crystal & space group & case & measured & functional & remark & result \\
\hline
ordered Sr$_{0.5}$Ca$_{0.5}$Te$_{2}$ & P4/nbm, no. 125 & - & - & vdW-DF2 & - & arithmetic mean of the Voigt and Reuss shear moduli 16.32 GPa; Young's modulus E in the Hill approximation 41.76 GPa; second-order elastic constant C$_{11}$ 51.49 GPa; second-order elastic constant C$_{12}$ 39.94 GPa \\
MgZrRh & Pnma, no. 62 & Ir replacing Rh, 1 in every 8 substituted & - & r²SCAN & - & ΔE$_{sub}$ -0.3 eV \\
Ga2BAs3 & I-4m2 & - & - & r²SCAN+D3(BJ) & - & calculated direct band gap 0.880 eV \\
La$_{2}$IrGe$_{3}$ & Fmmm, no. 69 & Fe replacing Ir, 1 in every 4 substituted & - & HSE06 & - & electronic DOS in a window of about ±0.4 eV centered on the Fermi energy 0.343 states/eV per atom; electron spin polarization in an energy window around E$_{F}$ -2.94 %; total magnetization of the cell 2.55 μ_B; max. atomic spin moment m$_{s}$ 2.919 μ_B \\
TaSn2S2Se4 & C2/m & sheet, 2 layers & - & r²SCAN+D3(BJ) & - & E$_{vac}$ − E$_{F}$ 5.4 eV \\
CaLaGaS4 & P21/m & - & - & SevenNet-l3i5 (machine-learned potential) & - & maximum zone-centre vibrational frequency of the computational cell 368.3 cm-1 \\
NbMoS$_{4}$ & Cm, no. 8 & - & - & r²SCAN+D3(BJ) & - & heat of formation -1.2 eV atom⁻¹ \\
AgZn$_{2}$Ga & R3m, no. 160 & - & - & optB86b-vdW & - & electronic DOS in a window of about ±0.2 eV centered on the Fermi energy 0.275 states/eV per atom; average v$_{F}$ 10.02 10⁵ m/s \\
Cd$_{4}$ZnSeTe$_{4}$ & Cm, no. 8 & - & - & PBEsol+D3(BJ) & - & calculated widest DOS gap near the Fermi level E$_{F}$ 0.386 eV; calculated HOMO-LUMO energy gap ΔE$_{HL}$ 0.386 eV \\
CuClI & P$\bar{1}$, no. 2 & (100) facet, slab thickness = 16.2 Å & - & r²SCAN+D4+SOC & - & E$_{vac}$ − E$_{F}$ 6.1 eV \\
ZrNiGe & Pnma, no. 62 & - & - & GAM & doubtful: it includes the strain energy of another functional's geometry & heat of formation -0.7 eV atom⁻¹ \\
BaSbAs$_{2}$ & C2/m, no. 12 & In replacing Sb, 1 in every 8 substituted & - & HSE06 & - & ΔE$_{sub}$ 0.6 eV \\
ZrAg$_{2}$In & P4mm, no. 99 & (110) facet, slab thickness = 6.8 Å & - & r²SCAN & - & electronic DOS in a window of about ±0.2 eV centered on the Fermi energy 0.613 states/eV per atom \\
Ta$_{5}$Pd & P4/mmm, no. 123 & (110) facet, slab thickness = 4.6 Å & - & HSE06 & - & calculated band gap E$_{g}$ 0.0 eV \\
LaPd4Sn2 & I4/mcm & (101) surface, 11.7 Å film & - & HSE06 & - & calculated band gap E$_{g}$ 0.0 eV \\
Sn2TiO4 & P42/mbc & - & optical gap 1.5 eV (roughly, the onset of the photovoltage, at an unstated temperature, by surface photovoltage spectroscopy, on a powder) & vdW-DF-C09 & - & calculated widest DOS gap near the Fermi level E$_{F}$ 1.046 eV; calculated HOMO-LUMO energy gap ΔE$_{HL}$ 1.046 eV \\
CaPd$_{12}$ & P6/mmm, no. 191 & - & - & PET-OMAD-S (machine-learned potential) & - & arithmetic mean of the Voigt and Reuss shear moduli 39.62 GPa; Young's modulus E in the Hill approximation 110.0 GPa; second-order elastic constant C$_{11}$ 226.4 GPa; second-order elastic constant C$_{12}$ 135.6 GPa; second-order elastic constant C$_{13}$ 120.2 GPa; second-order elastic constant C$_{33}$ 260.8 GPa \\
Ti$_{3}$GeO$_{8}$ & P2, no. 3 & - & - & HSE06 & - & unit cell dimension a 4.490 angstrom; lattice parameter b 5.429 angstrom; c-axis length 4.850 angstrom \\
CrMnSb2O8 & Cmmm & neutral Cr-on-Sb antisite, 24-atom cell & - & M11 & not the ground state & calculated widest DOS gap near the Fermi level E$_{F}$ 1.516 eV; calculated HOMO-LUMO energy gap ΔE$_{HL}$ 0.000 eV; total magnetization of the cell 15 μ_B; max. atomic spin moment m$_{s}$ 3.968 μ_B \\
Ba$_{2}$MnB$_{2}$O$_{6}$ & C2/m, no. 12 & - & - & HSE06 & not the ground state & magnetic moment 0.5 μ_B/atom \\
ZrNb2CN2 & P-3m1 & - & - & r²SCAN+SOC & doubtful: it includes the strain energy of another functional's geometry & heat of formation -1.3 eV atom⁻¹ \\
Sr$_{2}$FeNbO$_{6}$ & P2$_{1}$/c, no. 14 & (010) facet, slab thickness = 8.3 Å & - & HISS & not the ground state & CBM depth below vacuum 3.5 eV \\
Rh3NiGa2 & P4/mmm & (110) surface, 4.2 Å film & - & PBEsol+DMFT & - & maximum PM-phase persistent d-shell moment 0.526 μ_B; maximum short-time (τ = 0) d-shell moment 1.214 μ_B; quasiparticle mass enhancement 1/Z 1.751 \\
ordered Mg$_{0.5}$Cd$_{0.5}$Te & Pmc2$_{1}$, no. 26 & (110) facet, slab thickness = 11.9 Å & - & HSE06 & - & calculated band gap E$_{g}$ 2.6 eV \\
Sr2AsI & R-3m & (11-20) surface, 4.6 Å film & - & HSE06 & - & ionisation energy 3.9 eV \\
La$_{6}$RhTe$_{2}$ & P$\bar{6}$2m, no. 189 & - & - & HSE06 & doubtful: it includes the strain energy of another functional's geometry & heat of formation -1.0 eV atom⁻¹ \\
A15 Cr & - & substitutional Be impurity (12-fold site), 1 in every 32 substituted & - & revTPSS & - & electronic DOS in a window of about ±0.4 eV centered on the Fermi energy 0.828 states/eV per atom \\
Sr4Sn2Bi5 & P2/m & - & - & MS0 & - & calculated band gap E$_{g}$ 0.0 eV \\
Ga$_{3}$AlP$_{2}$NAs & Pm, no. 6 & - & - & GGA-PBEsol & - & bulk modulus 91 GPa \\
Co3In2O8 & C2/m & (110) surface, 14.8 Å film & - & r²SCAN & - & magnetic moment 0.2 μ_B/atom \\
Ir$_{3}$Co & R$\bar{3}$m, no. 166 & (11$\bar{2}$0) facet, slab thickness = 4.0 Å & - & GGA-PBEsol & - & specific surface energy 3.2 J m-2 \\
Sc2GaAlN4 & I-4 & neutral N interstitial, 32-atom cell & - & HSE06 & doubtful & calculated widest DOS gap near the Fermi level E$_{F}$ 1.627 eV \\